Simulation summary

| Formula | Symmetry | Case | Method | Remark | Result | experimental value |
|---|---|---|---|---|---|---|
| bulk Janus 3R-MoSSe | - | - | DFT-LDA | doubtful: it includes the strain energy of another functional's geometry | ΔE_f -0.90 eV atom⁻¹ | - |
| Li2Mg3As2Se | P4/mmm | substitutional P impurity at the Se site, sublattice concentration 1/4 | PET-OMAD-S (machine-learned potential) | - | substitutional energy 1.40 eV | - |
| (001) B1 potassium fluoride surface | - | 16.0 Å thick layer | DFT (PBEsol) | - | mean distance to the closest neighbouring atom 2.634 angstrom; film thickness measured between the outermost atomic centers 13.28 angstrom; shortest interatomic distance 2.622 angstrom | - |
| zinc blende SiSn | - | - | DFT (PBEsol) | - | bulk modulus 62 GPa | - |
| (010) ZrTiSi2 surface | P2_1/m | 7.4 Å thick layer | r2SCAN meta-GGA | - | work function Φ 3.69 eV | - |
| Nb2SC | Imm2 | (010) surface, 9.5 Å film | DFT (PBE) | - | calculated E_gap 0.00 eV | bulk Nb2SC (Tm2SC type): band gap 0 eV (a metal, no gap) |
| Sc4InAlBN7 | Cm | - | DFT (PBE) | - | ρ 4.559 g/cm³; mean distance to the closest neighbouring atom 1.970 angstrom; length of lattice vector a 13.73 angstrom; b lattice parameter 3.072 angstrom; c 8.099 angstrom; interaxial angle β in the conventional cell 113.4 degrees | - |
| 2H-MoTe2 | P63/mmc | sheet, 2 layers | rev-vdW-DF2 | - | IP 5.03 eV | MoTe2 (P63/mmc): ionisation energy 4.9 eV ((0001) face, photoemission) |
| (001) Al4GeO8 surface | C2/m | 15.2 Å thick layer | r2SCAN meta-GGA | - | conduction band minimum below the vacuum level 4.10 eV | - |
| InF3 | R-3c | Sn substituting for In, 12.5% Sn | r2SCAN+D3(BJ)-ATM | doubtful | total magnetic moment per cell 0.481 Bohr magnetons; largest single-site spin moment (m_max) 0.072 Bohr magnetons | - |
| YAlO3 (yttrium orthoaluminate) | Imma | - | DFT (PBE) | - | average electron effective mass 0.81 m_e | - |
| TaVN2 | P3 | neutral V vacancy (site 2 of 3), 36-atom cell | DFT (PBEsol) | - | DOS near E_F (about ±0.4 eV) 0.284 states/eV per atom | - |
| HgSO4 (mercuric sulfate) | Pmn2_1 | - | DFT (PBEsol) | - | volume 12.8 Å3/atom | volume 12.59 Å³/atom (diffraction) |
| rutile MnF2 | P42/mnm | Fe substituting for Mn, 1 in 8 | r2SCAN meta-GGA | - | substitutional energy 1.65 eV | - |
| (001) Pb3SeTe2 surface | Immm | 20.1 Å thick layer | DFT (PBE) | - | IP 4.43 eV | - |
| (010) PdNiGeSi surface | Pmn2_1 | 16.6 Å thick layer | DFT (PBE) | doubtful: it includes the strain energy of another functional's geometry | E_surf 1.29 J m⁻² | - |
| ZrTaC2 | R-3m | (10-10) surface, 5.6 Å film | DFT-LDA | - | calculated E_gap 0.00 eV | - |
| gamma-gallium selenide | - | - | r2SCAN meta-GGA | - | calculated direct band gap 1.231 eV | band gap 2.01 eV (295 K, photoluminescence peak) |
| (010) YHfCoNi surface | Pmc2_1 | 10.3 Å thick layer | DFT (PBE) | - | work function Φ 3.03 eV | - |
| (110) Cs2ScInF6 surface | Fm-3m | 10.0 Å thick layer | DFT (PBE) | - | E_surf 0.17 J m⁻² | - |
| ScZn2Te3H | P-6m2 | (11-20) surface, 7.8 Å film | AM05 | doubtful: it includes the strain energy of another functional's geometry | E_surf 0.22 J m⁻² | - |
| (11-20) GdLaO3 surface | P3m1 | 7.6 Å thick layer | DFT (PBEsol) | - | mean distance to the closest neighbouring atom 2.230 angstrom; film thickness measured between the outermost atomic centers 5.948 angstrom; shortest interatomic distance 2.152 angstrom | - |
| Zr3CN | R3c | neutral Zr vacancy, cell size N_atoms = 30 | DFT-LDA | - | DOS near E_F (about ±0.4 eV) 0.609 states/eV per atom | - |
| defect chalcopyrite CdAl2Te4 | I-4 | neutral Al-on-Cd antisite, cell size N_atoms = 35 | PBE+D3 | - | calculated width of the largest electronic gap close to E_F 1.515 eV; calculated ε(lowest unoccupied) − ε(highest occupied) 0.000 eV | - |